formula	symmetry	functional	atomic volume [Å^3/atom]	experiment
AlAsO4 (aluminium arsenate)	Cmmm	r²SCAN	8.9	AlAsO4 (P3121): volume = 13.63 Å³/atom (293 K, diffraction)